Computed values

CrMn2Ru [Fm-3m]
functional: OFR2
remark: doubtful
magnetic moment: 1.02 μ_B/atom

L21 NbCo2Al, (001) plane strained biaxially by +1.6%, remaining dimensions unchanged
functional: rSCAN
magnetic moment: 0.50 μ_B/atom
experimental value: unstrained NbCo2Al (L2_1, Fm-3m): saturation moment per atom 0.338 μB

tetragonal FeNi4 [I4/m, No. 87]
functional: optB88-vdW
magnetic moment: 1.01 μ_B/atom
experimental value: Fe0.2Ni0.8 (alloy, Fm-3m): saturation moment per atom 1.06 μB (magnetization below 5 K)

tetragonal LaMn2AlGaC [P4mm, No. 99]
functional: r²SCAN
remark: doubtful
magnetic moment: 0.87 μ_B/atom

orthorhombic V2CrMoPt8 [Fmmm, No. 69]
functional: r2SCAN+rVV10
remark: not the ground state; doubtful
magnetic moment: 0.07 μ_B/atom

trigonal TiMnTe4 [P-3m1, No. 164], [11-20]–[0001] shear strain: +0.75%
functional: rVV10
magnetic moment: 0.46 μ_B/atom

AlB2-type manganese diboride, [0001]–[11-20] shear strain: +3.38%
functional: LDA
magnetic moment: 0.00 μ_B/atom
experimental value: unstrained MnB2 (P6/mmm): saturation moment per atom 0.19 μB (per Mn atom, corrected for Mn3B4 impurity)

tetragonal Sr4CoAu [P4/mmm, No. 123]
functional: PBEsol
magnetic moment: 0.00 μ_B/atom

rhombohedral Ba2SrMn2O8 [R-3m, No. 166], (0001) plane strained biaxially by +1.5%, remaining dimensions unchanged
functional: r2SCAN+rVV10
magnetic moment: 0.31 μ_B/atom

hexagonal CsNdS2 [P6_3/mmc, No. 194], under 1 GPa
functional: PBEsol+SOC
magnetic moment: 0.74 μ_B/atom

triclinic Co3Nb2O8 [P-1, No. 2]
functional: BEEF-vdW
magnetic moment: 0.69 μ_B/atom

Heusler MnCo2Si, +0.5% (001) biaxial strain
functional: LAK
magnetic moment: 1.25 μ_B/atom
experimental value: unstrained MnCo2Si (L2_1 full Heusler, Fm-3m): saturation moment per atom 1.268 μB (4 K, neutron diffraction)

AgCuV2O4 [P-6m2]
functional: optB86b-vdW
magnetic moment: 0.12 μ_B/atom

tetragonal Cs2MoOBr5 [I4mm, No. 107], -3% (001) biaxial strain
functional: N12-SX
magnetic moment: 0.11 μ_B/atom

Mo4GeSn3 [P-43m]
functional: PBEsol
magnetic moment: 0.96 μ_B/atom

CoRh2Zn [Cmmm], on the lattice of IrRh2Zn
functional: r²SCAN
magnetic moment: 0.87 μ_B/atom

hexagonal vanadium monoselenide [P6_3/mmc, No. 194], uniaxially strained by -2% along [0001]
functional: SCAN
remark: not the ground state
magnetic moment: 1.49 μ_B/atom

tetragonal CoAlGe [P4/nmm, No. 129]
functional: r²SCAN
magnetic moment: 0.19 μ_B/atom

orthorhombic Sr2MoH2 [Fmmm, No. 69]
functional: optB88-vdW
magnetic moment: 0.80 μ_B/atom

rhombohedral bismuth ferrite [R-3c, No. 167]
functional: WC
magnetic moment: 0.76 μ_B/atom
experimental value: BiFeO3 (perovskite): saturation moment per atom 0.01 μB (in a saturating field, 5 K, weak ferromagnetism of canted antiferromagnet, epitaxial film, SQUID magnetometry)

orthorhombic CrFePd8Au2 [Fmmm, No. 69]
functional: v2-sregTM
remark: not the ground state
magnetic moment: 0.60 μ_B/atom

cubic LaFe2 [Fd-3m, No. 227]
functional: LDA
magnetic moment: 1.01 μ_B/atom

NiCo3 [Pmmm]
functional: BLYP
magnetic moment: 1.35 μ_B/atom

Ti4N [Pm-3m], on the lattice of Zr4N
functional: r2SCAN+SOC
magnetic moment: 0.21 μ_B/atom

cubic ZrIrCoAl [F-43m, No. 216], -1.2% (001) biaxial strain
functional: PBEsol+SOC
magnetic moment: 0.24 μ_B/atom

tetragonal Fe2Pd3Cu [P4/mmm, No. 123]
functional: LDA
magnetic moment: 1.15 μ_B/atom

monoclinic HfMnAu4 [C2/m, No. 12]
functional: OFR2
magnetic moment: 0.72 μ_B/atom

LiRuF6 [P312], +2.4% biaxial strain in the (0001) plane, other dimensions held
functional: LDA
magnetic moment: 0.38 μ_B/atom

triclinic MnCr2Se4 [P-1, No. 2], -3% (001) biaxial strain
functional: LDA
magnetic moment: 0.00 μ_B/atom

monoclinic Mn3ZnS2Te2 [Pm, No. 6], [001]–[010] shear strain: +3.6%
functional: r2SCAN+rVV10
magnetic moment: 0.00 μ_B/atom

monoclinic gadolinium pyrosilicate [C2/m, No. 12], (100) plane strained biaxially by +1.5%, remaining dimensions unchanged
functional: r²SCAN
magnetic moment: 1.27 μ_B/atom

tetragonal Pt2CoAl [P4/mmm, No. 123]
functional: HSE06
magnetic moment: 0.53 μ_B/atom